DFT results

| crystal | space group | method | remark | result | measured |
|---|---|---|---|---|---|
| C12H12F8I2N2 | P21/c | r2SCAN+rVV10 | - | V/N 11 Å3/atom | - |
| Ag3Al4AuY2 | #115 | r²SCAN | - | shear elastic modulus 34.2 GPa; elastic modulus 91.8 GPa; Poisson's ratio 0.34; mass density 6.79 g/cm³; bulk modulus −V(∂P/∂V) 95.3 GPa; A^U 0.47 | - |
| La2RuAuIn | P21/m | r²SCAN | - | mean atoms-in-molecules (AIM) charge on La 1.32 e; mean atoms-in-molecules (AIM) charge on Ru -1.26 e; mean atoms-in-molecules (AIM) charge on Au -1.33 e; mean atoms-in-molecules (AIM) charge on In -0.06 e | - |
| Al3RuSc2 | #166 | r²SCAN | metallic, and in good metals electrons carry most of the heat | Pugh's ductility index (B/G) 1.55; longitudinal wave velocity 7.17 km/s; transverse acoustic velocity 4.22 km/s; average elastic wave velocity v_m 4.68 km/s; Debye temperature (Θ_D) 540 K; amorphous limit of the lattice thermal conductivity 1.3 W/mK | - |
| Ga2GeTe | #122 | r2SCAN+rVV10 | - | mean atoms-in-molecules (AIM) charge on Ga 0.48 e; mean atoms-in-molecules (AIM) charge on Ge -0.38 e; mean atoms-in-molecules (AIM) charge on Te -0.57 e | - |
| barite-type CrO4Pb | - | HSE06 | - | calculated E_g^dir 2.94 eV; calculated fundamental gap including spin–orbit effects 2.82 eV; calculated SOC-corrected minimum direct gap 2.84 eV | CrO4Pb (P21/c): band gap = 2.3 eV; CrO4Pb (monazite, monoclinic P21/n, P21/c): band gap = 2.3 eV (optical absorption) |
| HfRh3Sc2 | #65 | r²SCAN | - | formation enthalpy -1.0 eV/atom | - |
| NbAs2 | C2/m | r²SCAN | - | Pugh's ductility index (B/G) 1.38; longitudinal wave velocity 5.99 km/s; transverse acoustic velocity 3.64 km/s; average elastic wave velocity v_m 4.02 km/s; Debye temperature (Θ_D) 455 K; amorphous limit of the lattice thermal conductivity 1.1 W/mK | - |
| ZrPtCu4 | F-43m | r²SCAN | - | Fermi-level density of states g(E_F) in the presence of SOC 0.21 per eV per atom; atomization energy per atom with SOC 4.81 eV/atom | - |
| Ag3AuIn3O8 | P-1 | r²SCAN | - | convex hull distance ΔE_hull 113 meV atom⁻¹; atomization energy per atom 3.72 eV/atom; mass density 7.05 g/cm³; ΔE_f with SOC -0.927 eV/atom | - |
| CMg2OSc6 | #225 | r²SCAN | - | principal EFG component V_zz at the Sc site -4.58 ×10²¹ V/m²; (V_xx − V_yy)/V_zz at the Sc site 0.00; modulus of the scandium nuclear quadrupole coupling e²Qq/h 24.4 MHz; highest pure quadrupole resonance frequency of scandium 5.22 MHz; principal EFG component V_zz at the Mg site 0.00 ×10²¹ V/m²; principal EFG component V_zz at the C site 0.00 ×10²¹ V/m² | - |
| CrF2I2 | #65 | r2SCAN+U+rVV10 | - | principal EFG component V_zz at the Cr site -1.90 ×10²¹ V/m²; (V_xx − V_yy)/V_zz at the Cr site 0.77; modulus of the chromium nuclear quadrupole coupling e²Qq/h 6.88 MHz; highest pure quadrupole resonance frequency of chromium 3.76 MHz; principal EFG component V_zz at the I site -66.6 ×10²¹ V/m²; (V_xx − V_yy)/V_zz at the I site 0.98 | - |